Crystal, Space group, System, Functional, Remark, Atomic volume [Å^3/atom], observed
Ba2FeNbO6, P4/mmm, -0.75% (001) biaxial strain, MACE-MPA-0 (machine-learned potential), -, 14, -
K3As, P63/mmc, -, PET-OMat-S (machine-learned potential), -, 39, volume 36.99 Å³/atom (diffraction)
Hg2PI, R3m, -, SevenNet-l3i5 (machine-learned potential), doubtful: it relaxed to a cell whose proportions differ from the given one's by over 8%, 35, -
Al8Se7S, Pm, -, r2SCAN+D3(BJ), -, 24, -
SbVS4, P-6m2, -, PBE+D3(BJ), -, 19, -
Pb2TiHfO6, Amm2, at 3 GPa, MACE-MPA-0+D3(BJ) (machine-learned potential), -, 13, -
GeGa2Te4, I-4m2, at 4 GPa, PET-OMat-S (machine-learned potential), -, 26, -
HfGeSi2O8, P2/m, -, GGA-PBEsol, -, 9, -
Ag2Te, I4/mmm, -, SevenNet-0 (machine-learned potential), -, 26, "Ag2Te (P21/c): volume 22.58 Å³/atom (295 K, diffraction)"
BaPbTi2O6, Amm2, +0.8% strain applied along the [001] axis, MACE-MPA-0 (machine-learned potential), -, 13, -
wurtzite InP, -, -, GFN1-xTB (tight binding), -, 27, InP (F-43m): volume 25.41 Å³/atom (diffraction)
HgZnSe2, P3m1, -1.6% (10-10) biaxial strain, r²SCAN, -, 26, -
Mo4Cr2CN5, P3m1, -, GGA-PBEsol, -, 9, -
Cs2Tl2Br3Cl3, Fmm2, +0.8% strain applied along the [010] axis, MACE-MPA-0 (machine-learned potential), -, 40, -
AgBiSe2, P3m1, -, PBE+D3(BJ), -, 31, AgBiSe2 (R-3m): volume 24.77 Å³/atom (diffraction)
FeVO4, Cmmm, at 15 GPa, MACE-MPA-0 (machine-learned potential), -, 10, FeVO4 (Cmcm) at ambient pressure: volume 11.86 Å³/atom (diffraction)
Hf3AlC2 MAX phase, -, -, GGA-PBEsol, -, 15, -
ZrSi2N4, Pm, -2% strain applied along the [100] axis, GGA-PBE, -, 12, -
MgS2, P63/mmc, -, PBEsol+D3(BJ), -, 20, -
cubic perovskite KPbBr3, Pm-3m, -, DFT-LDA, -, 38, -
Pb2CaFeO4, Pmmm, -, GGA-PBEsol, -, 15, -
SnGe7, R3, +1.2% (0001) biaxial strain, PET-MAD-S 1.6 (machine-learned potential), -, 23, -
SrPbZrTiO6, F-43m, -, PW91, -, 13, -
Zn5S4Se, I-4m2, +2.4% biaxial strain in the (001) plane, Stillinger-Weber (force field), -, 21, -